Computed values

H8As2ClF in F-43m / PET-MAD-S 1.6+D3(BJ) (machine-learned potential) / volume 12 Å³ per atom
Mo3V in Cmcm / GGA-PBEsol / density of states within about 0.2 eV of the Fermi level 0.560 states/eV per atom
Mo3Ru2Ni in P-6m2, No. 187 / RPA@r2SCAN / formation energy 0.1 eV per atom
SnMnS3 in P2_1/m, No. 11 / GGA-PBEsol / volume 20 Å³ per atom
ReNiSn in P-43m, at 15 GPa / GGA-PBEsol / density of states within about 0.4 eV of the Fermi level 0.905 states/eV per atom / largest spin moment on one atom 0.001 μB
double perovskite LiLa2TaO6 / HSE / formation energy -3.2 eV per atom
MnB in Cmcm, +3% biaxial strain in the (001) plane, other dimensions held / r²SCAN / net magnetic moment 1.2 μB per atom [lab value: unstrained MnB (Cmcm): saturation moment per atom 0.77 μB (10 K, vibrating-sample magnetometry)]
Ba2RuCdO6 in Fm-3m, No. 225 / r²SCAN / formation energy -2.0 eV per atom
NiAs-type BaO in P6_3/mmc, No. 194 / DFT-LDA / elastic constant C33 180.9 GPa / elastic constant C44 31.00 GPa / Poisson's ratio (Hill average) 0.322 / longitudinal speed of sound in a polycrystal 4.441 km/s / transverse speed of sound in a polycrystal 2.276 km/s / elastic Debye temperature 281.6 K [lab value: BaO (rock salt, Fm-3m): Poisson's ratio 0.256 (single crystal, 298 K, Hill average from single-crystal constants, ultrasonic pulse), longitudinal speed of sound 4.523 km/s (298 K, adiabatic, Hill average of single-crystal constants, ultrasonic pulse), transverse speed of sound 2.476 km/s (296 K, adiabatic, Hill average of single-crystal constants, ultrasonic pulse), Debye temperature 297 K (296 K, from elastic constants, Hill average of single-crystal constants)]
Ba2Y2S5 in Ima2 / r²SCAN / calculated smallest direct gap 2.339 eV
CdHgZn6Te8 in Cm, No. 8, uniaxial [010] strain of +1.5% / Stillinger-Weber (force field) / volume 30 Å³ per atom
MgCdS2 in P3m1 / GGA-PBEsol / hole mass (harmonic mean over directions) 0.508 m_e
Zr2V4TaMoGe4 in I4mm / PET-OMAD-S (machine-learned potential) / lowest optical phonon at the zone centre (negative if imaginary) 68.74 cm⁻¹
MnNi7 in R-3m, No. 166, with the lattice vectors of MnPd7 / GGA-PBEsol / net magnetic moment 0.5 μB per atom
ScHI2 in R3m, No. 160, +3% shear, axes [1-100] and [0001] / DFT-LDA (remark: doubtful) / mean electron effective mass 0.85 electron masses
Ca4Sn3O10 in I4/mmm, No. 139 / HSE / calculated smallest direct gap 4.359 eV
Cu2GaAlSe4 in Aem2 / PET-OMat-S (machine-learned potential) / formation energy -0.5 eV per atom
VO2 in Pbcn, No. 60 / HSE (remark: doubtful) / calculated band gap 1.0 eV [lab value: VO2 (phase not stated): band gap 0.6 eV (approximate value)]
BaSrSn2Br12 in R-3m, No. 166 / PBEsol0 / calculated smallest direct gap 2.998 eV
L12 FePd3 / r2SCAN-L (remark: doubtful) / mean Fermi velocity 2.933 10⁵ m/s
Sc4Ru2NiGa in R-3m, No. 166 / SevenNet-0 (machine-learned potential) / elastic constant C44 32.08 GPa / Poisson's ratio (Hill average) 0.386 / longitudinal speed of sound in a polycrystal 5.092 km/s / transverse speed of sound in a polycrystal 2.191 km/s / elastic Debye temperature 287.6 K
Fe3Sn2 in R-3m, No. 166, P = 1.5 GPa / r²SCAN / density of states within about 0.2 eV of the Fermi level 0.473 states/eV per atom / spin polarisation near the Fermi level -17.47 % / largest spin moment on one atom 2.445 μB [lab value: Fe3Sn2 (R-3m) at ambient pressure: ordered moment 2.1 μB (single crystal, for Fe, 5 K, saturation magnetization per Fe)]
Ni5Ag3 in Pmm2 / AM05 / net magnetic moment 0.3 μB per atom
TaFeGa5 in P4/mmm, No. 123 / WC / reflectance at 589 nm 50.97 % / refractive index at 589 nm 3.154 / extinction coefficient at 589 nm 2.911 / refractive index at 193 nm 1.162 / extinction coefficient at 193 nm 2.971
La3RuSn in Pm-3m / SOGGA / formation energy -0.4 eV per atom
CaLaMn4As4 in P4/mmm / GGA-PBEsol / elastic constant C13 73.66 GPa / elastic constant C33 102.5 GPa / elastic constant C44 44.28 GPa / largest spin moment on one atom 1.883 μB / Poisson's ratio (Hill average) 0.309 / longitudinal speed of sound in a polycrystal 4.770 km/s
Y2Ag in P-62m, No. 189, P = 2 GPa / GGA-PBEsol / volume 25 Å³ per atom
Co2Pt2NiAl in C2/m, No. 12, parallel spins / DFT-LDA / volume 12 Å³ per atom
NbCu2Co in P4/mmm, No. 123 / HSE / density of states within about 0.2 eV of the Fermi level 0.693 states/eV per atom / mean Fermi velocity 4.982 10⁵ m/s
MnCo3Ga2 in P-3m1, No. 164, P = 1.5 GPa / OFR2 / net magnetic moment 0.8 μB per atom
SrMg2Ta2O8 in R3m, No. 160 / r²SCAN / mean electron effective mass 0.51 electron masses
Zr2O in P-3m1, No. 164 / GGA-PBEsol / elastic constant C13 114.6 GPa / elastic constant C33 303.3 GPa / elastic constant C44 87.13 GPa / Poisson's ratio (Hill average) 0.281 / longitudinal speed of sound in a polycrystal 6.482 km/s / transverse speed of sound in a polycrystal 3.580 km/s